CdAg₂GeSe₂Te₂ in C2 by M06-SX → calculated min. direct gap 0.865 eV
Ta₂Hf₂CN₃ in Cmmm by r2SCAN → cell volume per atom 11.3 Å3/atom
KHf2N3 in P-3m1 by PBE0-1/3 → calculated E_gap 4.12 eV
Pd₄Y₃LaO₁₀ in Pm by r2SCAN → cell volume per atom 12.9 Å3/atom
Sr₂KO₆I in R3̄, +1.5% biaxial strain in the (11-20) plane, other dimensions held by r2SCAN → energy relative to the unstrained structure 3.067 meV atom⁻¹, half-trace of the in-plane stress tensor (compression negative) 2.044 GPa
Ga₂Cu₂ScMg in P3̄m1 by HSE06 (remark: doubtful: it includes the strain energy of another functional's geometry) → formation energy per atom -0.39 eV atom⁻¹
SiP (silicon phosphide) in R3̄m, -2% biaxial strain in the (0001) plane by rev-vdW-DF2 → energy relative to the unstrained structure 10.33 meV atom⁻¹, half-trace of the in-plane stress tensor (compression negative) -4.161 GPa
Ag₃Ni in P4/mmm by EAM (force field) → second-order elastic constant C44 52.72 GPa, νH 0.353, longitudinal wave velocity of the polycrystalline aggregate 3.988 km s⁻¹, polycrystalline transverse sound velocity 1.900 km s⁻¹, Debye characteristic temperature from elastic data 253.1 K
TiTaC₂ in P6̄m2 by SCAN → electronic density of states near the Fermi level (within about 0.4 eV) 0.304 states/eV per atom
Ru₄Mo₃Nb in P6̄m2 by WC → electronic density of states near the Fermi level (within about 0.2 eV) 0.973 states/eV per atom
Al₃WTi₂ in R3̄m by PBEsol → formation energy per atom -0.22 eV atom⁻¹
wurtzite cadmium selenide in P6₃mc, -1% uniaxial strain along [1-100] by bond-order (force field) → cell volume per atom 27.5 Å3/atom [measured: unstrained CdSe (P63mc): volume 28.05 Å³/atom (diffraction)]
Ir2Ni4In2BC in I4/mmm by SevenNet-l3i5 (machine-learned potential) (remark: without LO-TO splitting) → maximum zone-center phonon frequency (no LO-TO splitting) 684 cm-1
Pd₂LaMgLi in I4̄m2, +0.8% uniaxial strain along [100] by PBEsol (remark: without LO-TO splitting) → maximum zone-center phonon frequency (no LO-TO splitting) 387 cm-1
WPtCaO₆ in P312 by r2SCAN → hole effective mass (harmonic mean over directions) 2.030 m0
In2AlPSb2 in I-4m2 by PBEsol → Debye characteristic temperature from elastic data 247.4 K